Computed values

In2TeSe [R3m, no. 160] by PET-MAD-S 1.6+D3(BJ) (machine-learned potential) (remark: without LO-TO splitting) => highest optical phonon frequency at Γ 218 cm⁻¹
BiSbSe2Te [P2/m] by PET-OMat-S+D3(BJ) (machine-learned potential) (remark: without LO-TO splitting) => highest optical phonon frequency at Γ 175 cm⁻¹; vs experimental value: BiSbSe2Te (alloy, R-3m): highest zone-centre phonon 186.6 cm⁻¹ (5 K, Raman)
FeCoPtNi [P4mm, no. 99] by PET-OMat-S (machine-learned potential) (remark: without LO-TO splitting) => highest optical phonon frequency at Γ 259 cm⁻¹
magnesium metasilicate (MgSiO3) [C2/m, no. 12] by rigid-ion Morse (force field) (remark: without LO-TO splitting) => highest optical phonon frequency at Γ 924 cm⁻¹; vs experimental value: MgSiO3 (R-3): highest zone-centre phonon 802 cm⁻¹ (powder, 293 K, Raman spectroscopy)